formula & space group & functional & volume per atom [Å3/atom] & expt. \\
\hline
Sr2ZrSnO6 & I4/m & r2SCAN meta-GGA & 14 & - \\
Hf$_{3}$SnSe$_{8}$ & P-3m1 & r²SCAN+rVV10 & 26 & - \\
B20 manganese monosilicide & P2$_{1}$3 & DFT (PBEsol) & 11 & volume = 11.84 Å³/atom (diffraction) \\
In2AsN & P-4m2 & DFT (PBE) & 22 & - \\
ordered BaAg$_{2}$Hf$_{0.5}$Zr$_{0.5}$O$_{4}$ & P-1 & DFT (PBEsol) & 18 & - \\
PdPt$_{3}$Ge$_{2}$Si$_{2}$ & Cc & DFT (PBE) & 16 & - \\
WAl$_{12}$ & Im-3 & DFT (PBEsol) & 17 & - \\
zinc-blende Sn$_{0.5}$Si$_{0.5}$ & - & DFT (PBE) & 28 & - \\